With DFT-LDA, we obtain for VS2 (space group P-3m1, No. 164) an atomic volume of 15.6 Å³/atom.
Calculations on Ta2Nb3C5 (space group Immm, No. 71) with revPBE yield an atomic volume of 11.4 Å³/atom.
Calculations on LiCoGa2 (space group Fm-3m) with r2SCAN meta-GGA yield an atomic volume of 12.3 Å³/atom.
With PBE+D3(BJ), we obtain for Ga2TeSe (space group P-6m2, No. 187) (at 2 GPa) an atomic volume of 25.5 Å³/atom.
With DFT (PBE), we obtain for hexagonal LiZnSb (at 6 GPa) an atomic volume of 18.7 Å³/atom.
With PET-MAD-S 1.6 (machine-learned potential), we obtain for C5Si3 (space group P3m1) (at 2 GPa) an atomic volume of 9.0 Å³/atom.
Calculations on MgZn4S3Se2 (space group R3m, No. 160) (+2.4% uniaxial strain along [1-100]) with DFT (PBE) yield an atomic volume of 22.3 Å³/atom.
With PBE+D3(BJ), we obtain for HfZrSe3Te3 (space group Pm, No. 6) an atomic volume of 25.8 Å³/atom.
With PBE+U, we obtain for Fe4O3F5 (space group Cmcm, No. 63) an atomic volume of 11.7 Å³/atom.
Calculations on CdHgSTe (space group P3m1, No. 156) (-0.5% biaxial strain in the (0001) plane) with SevenNet-l3i5 (machine-learned potential) yield an atomic volume of 31.3 Å³/atom.
With PET-OMat-S (machine-learned potential), we obtain for GeBi2S4 (space group I-4m2) an atomic volume of 25.1 Å³/atom.
Calculations on HfTiO4 (space group I-4m2) (at 10 GPa) with SevenNet-0 (machine-learned potential) yield an atomic volume of 12.3 Å³/atom.
Calculations on SrPbTi2O6 (space group I-42m, No. 121) (+0.75% biaxial strain in the (110) plane) with DFT (PBE) yield an atomic volume of 12.5 Å³/atom.
Calculations on Ge2HfTiO6 (space group P4/mmm, No. 123) with DFT (PBE) yield an atomic volume of 12.8 Å³/atom.
With PET-MAD-S 1.6 (machine-learned potential), we obtain for Ga3AlN2As2 (space group Cm) an atomic volume of 16.2 Å³/atom.
With PET-OMat-S (machine-learned potential), we obtain for NiFe (space group P4mm, No. 99) (-1.5% biaxial strain in the (001) plane) an atomic volume of 11.0 Å³/atom. Experiment gives unstrained NiFe (P4/mmm) a volume of 11.49 Å³/atom (diffraction).